DFT results

[HISS] Ga4AlN2As3 (11-20) surface (space group #160), t_film = 5.5 Å: ionization potential (IP) = 5.73 eV
[r2SCAN] Cu3Zn (space group P63/mmc), Al substituting for Zn, 1 in 6: substitutional energy = -0.52 eV
[PBEsol] CdVO3 (1 0 0) surface (space group #62), t_film = 21.4 Å: WF = 3.55 eV
[r2SCAN] Y3PdCu2 (1 0 1) surface (space group #123), t_film = 9.8 Å: average nearest-neighbor distance ⟨d_NN⟩ = 2.862 angstrom, geometric slab thickness excluding atomic radii = 8.371 angstrom, separation of the closest pair of atoms = 2.765 angstrom
[PBEsol] double perovskite La2ZnIrO6 (0 1 0) surface, t_film = 5.7 Å: surface energy γ = 1.35 J m⁻²
[HSE06] Sc6As5Se (space group C2/m), (010) surface, 17.2 Å film: WF = 3.84 eV
[r2SCAN] InGaAl3O8 (space group #8): calculated density = 4.872 g/cm³, average nearest-neighbor distance ⟨d_NN⟩ = 1.882 angstrom, lattice parameter a = 10.31 angstrom, unit-cell parameter b = 5.759 angstrom, c = 4.930 angstrom, angle β between the conventional lattice vectors a and c = 113.6 °
[HSE06] Cs2CuAuCl2Br4 (1 0 0) surface (space group #139), t_film = 7.5 Å: computed min. direct gap = 2.017 eV
[LDA] CaZn2P2 (space group P-3m1), (10-11) surface, 6.1 Å film: ionization potential (IP) = 5.04 eV; vs experiment: CaZn2P2 (P-3m1): ionisation energy 5 eV (powder, photoelectron yield spectroscopy)
[r2SCAN+rVV10] ScGe2BiTe5 (space group R3m): lattice parameter a = 4.179 angstrom, c = 54.29 angstrom
[HISS] europium dicarbide (1 0 0) surface (space group #139), t_film = 9.5 Å (remark: doubtful: it includes the strain energy of another functional's geometry): surface energy γ = 0.92 J m⁻²
[PBEsol] AlTiTaO6 (1 0 0) surface (space group #102), t_film = 6.9 Å: electron affinity = 5.43 eV
[LDA] CaScZnGa (1 1 0) surface (space group #216), t_film = 4.9 Å: electronic DOS in a window of about ±0.2 eV centered on the Fermi energy = 0.799 states/eV per atom
[HSEsol] CuGaTi2O6 (space group #146), Pd_{Cu}, 1 out of 4 (remark: doubtful): computed width of the largest electronic gap close to E_F = 1.464 eV
[r2SCAN+rVV10] YSeO3F (space group #14), H_{O} (3-fold site), 1 out of 12 (remark: doubtful: the result may have an error that comes from the set-up or the analysis): highest spin magnetic moment among all atomic sites = 0.188 μ_B
[HISS] 4H(b)-tantalum diselenide, Bi_{Ta} (site 1 of 2), 1 out of 16 (remark: doubtful: the cells may differ in a second way, such as a distortion that only some of them made, so their differences needn't come from the stated change): electronic DOS in a window of about ±0.4 eV centered on the Fermi energy = 0.353 states/eV per atom
[r2SCAN] RbCuO2 (1 0 0) surface (space group #15), t_film = 12.7 Å: average nearest-neighbor distance ⟨d_NN⟩ = 2.053 angstrom, geometric slab thickness excluding atomic radii = 11.18 angstrom, separation of the closest pair of atoms = 1.813 angstrom
[vdW-DF2] In2GeSTe2 (1 1 0) surface (space group #107), t_film = 11.8 Å: computed bandgap = 0.00 eV
[HSEsol] rock-salt neptunium nitride: highest spin magnetic moment among all atomic sites = 2.854 μ_B; vs experiment: ordered moment 1.4 μB (for Np)
[PBEsol] K2CuAuCl2Br4 (space group #139): mean atomic volume = 28.4 Å³/atom
[PET-OMat-S (machine-learned potential)] HfRuPtSi2 (space group #119): G_H = 83.73 GPa, Young's modulus (Voigt–Reuss–Hill average) = 220.1 GPa, C11 = 291.0 GPa, C12 = 174.6 GPa, C13 = 123.2 GPa, C33 = 352.8 GPa
[r2SCAN] Co3PtPd (space group #160): softest optical mode frequency at q = 0 (negative if unstable) = 58.16 cm⁻¹
[PBEsol] K4InBr5 (space group #87): bulk elastic modulus = 17 GPa
[PBEsol] BaSrLaTaO6 (space group #8): E_f = -3.20 eV atom⁻¹
[PBEsol+DMFT] Fe2CoPt9 (space group #123), neutral v_{Co}, supercell of 48 atoms (remark: not the ground state): maximum dynamically screened moment of a d shell in the paramagnetic state = 2.930 μ_B, maximum instantaneous local moment of a d shell = 3.065 μ_B
[HSE06] ReMoAu10 (space group #44) (remark: doubtful): mean atomic volume = 17.4 Å³/atom
[HSE06] WTi3O8 (space group #12): electronic DOS in a window of about ±0.4 eV centered on the Fermi energy = 0.144 states/eV per atom, spin polarization near E_F = 90.76 %, highest spin magnetic moment among all atomic sites = 0.657 μ_B
[HSE06] Zr4Bi3 (space group I-43d), neutral Zr vacancy, 28-atom cell: electronic DOS in a window of about ±0.4 eV centered on the Fermi energy = 0.599 states/eV per atom
[rVV10] tantalum disulfide (space group #166), Zn_{Ta}, 1 out of 8: electronic DOS in a window of about ±0.4 eV centered on the Fermi energy = 0.388 states/eV per atom
[MACE-MPA-0 (machine-learned potential)] ScGaMgO4 (space group R3m), Ag substituting for Mg, 1 in 4: substitutional energy = 5.98 eV
[LDA] Cs2CdS2 (space group #72): computed width of the largest electronic gap close to E_F = 1.958 eV, computed occupied-unoccupied gap = 1.958 eV
[r2SCAN] Ca8N4Se (space group I-4m2), neutral Se interstitial, 26-atom cell: maximum atomic displacement in the host lattice = 2.446 angstrom